At the r2SCAN level, SrLa2TiO6 (R-3) (on the lattice of SrLa2SnO6) shows an elastic constant C13 of 20.70 GPa, an elastic constant C33 of 151.7 GPa, an elastic constant C44 of 37.13 GPa, a Poisson's ratio (Hill average) of 0.244, a longitudinal speed of sound in a polycrystal of 5.140 km/s and a transverse speed of sound in a polycrystal of 2.989 km/s.
At the HSE06 level, V3Ni2 (C2/c, no. 15) shows a calculated band gap of 0.00 eV.
According to rev-vdW-DF2, SrAg2Te2 (P-3m1, no. 164) (remark: without LO-TO splitting) has a highest zone-center phonon of 127 cm⁻¹.
At the PET-OMat-S (machine-learned potential) level, Pt6In (R-3, no. 148) shows an elastic constant C11 of 263.4 GPa, an elastic constant C12 of 217.6 GPa, an elastic constant C13 of 117.9 GPa, an elastic constant C33 of 322.1 GPa and an elastic constant C44 of -2.02 GPa.
According to SG4, Cr3FeCo4 (P2/m, no. 10) has a density of states within about 0.4 eV of the Fermi level of 1.083 states/eV per atom.
At the HSE06+D3 level, O (P42/mnm, no. 136) (6 GPa) shows an onset of strong absorption (10 per μm) of 7.748 eV, a reflectance at 589 nm of 3.417 %, a refractive index at 589 nm of 1.454, an extinction coefficient at 589 nm of 0.000, a refractive index at 193 nm of 1.622 and an extinction coefficient at 193 nm of 0.000. Experimentally, O2 (solid) at ambient pressure has a refractive index of 1.25 (4 K).
At the r2SCAN+rVV10 level, C4H8N10O8 (P-1) (-1.6% biaxial strain in the (010) plane) (remark: doubtful) shows an electron effective mass of 4.30 electron masses.
According to r2SCAN, Pb2Y2ZnW2O12 (R-3) (+1% biaxial strain in the (0001) plane, other dimensions held) has an electron effective mass of 1.95 electron masses.
At the r2SCAN level, Mn2RhSe4 (C2/m, no. 12) (parallel spins) (remark: doubtful) shows a volume of 19.7 Å³ per atom.
According to HSE06, Mo3Pd5 (Pmm2, no. 25) has a calculated band gap of 0.00 eV.
According to PBEsol, CaNb2S6 (C2/m) (remark: doubtful) has a static dielectric constant of 27.1.
At the PBEsol level, Sc2ZnSb4 (P-4m2) (-0.8% biaxial strain in the (001) plane) shows a volume of 23.2 Å³ per atom.
According to PBEsol, Ag (-1.5% (111) biaxial strain) (remark: doubtful: the k-mesh, or the interpolation on it, may be too coarse) has a volume of 16.3 Å³ per atom. In experiments on unstrained Ag (Fm-3m), the volume is 17.06 Å³/atom (diffraction).
At the LDA level, chalcopyrite AgAlS2 shows a volume of 20.1 Å³ per atom. In experiments on it, the volume is 20.80 Å³/atom (diffraction).
At the HSE06 level, ordered BeS0.5Se0.5 (I-42d, no. 122) shows a formation energy of -1.05 eV per atom.
At the LDA level, C10H8Br2Cl2Sb2Pt (P-1, no. 2) (remark: doubtful: it includes the strain energy of another functional's geometry) shows a formation energy of 0.13 eV per atom.